DFT results

Crystal	Space group	Theory	Result	experimental value
metacinnabar (HgS)	-	r2SCAN+rVV10	average volume per atom 25.6 A^3/atom	volume 25.05 Å³/atom (diffraction)
rock salt OYb	-	DFT-r2SCAN	mass density 11.56 g/cc; decomposition energy ΔE_d (compound minus competing phases) -152 meV/atom; cohesive energy (E_coh) 5.61 eV atom⁻¹; D(E_F) 0.51 per eV per atom	-
trigonal Pb2Sb2Te5	P-3m1	DFT-r2SCAN	mass density 6.76 g/cc; decomposition energy ΔE_d (compound minus competing phases) 60 meV/atom; cohesive energy (E_coh) 2.69 eV atom⁻¹; D(E_F) 0.09 per eV per atom	-
tetragonal AlCuP4Si2	I-42m	r2SCAN+rVV10	mass density 3.06 g/cc; decomposition energy ΔE_d (compound minus competing phases) 20 meV/atom; cohesive energy (E_coh) 4.33 eV atom⁻¹	-
tetragonal CsLiSe2	I4/mcm	DFT-r2SCAN	formation energy -1.07 eV atom⁻¹	-
tetragonal Cu4F12K3	I4mm	DFT-r2SCAN	formation energy -2.19 eV atom⁻¹	-
cubic F6HfTi	Fm-3m	DFT-r2SCAN	mass density 4.09 g/cc; decomposition energy ΔE_d (compound minus competing phases) 47 meV/atom; cohesive energy (E_coh) 5.76 eV atom⁻¹	-
orthorhombic Ag2S3Te	Cmc2_1	r2SCAN+rVV10	formation energy -0.07 eV atom⁻¹	-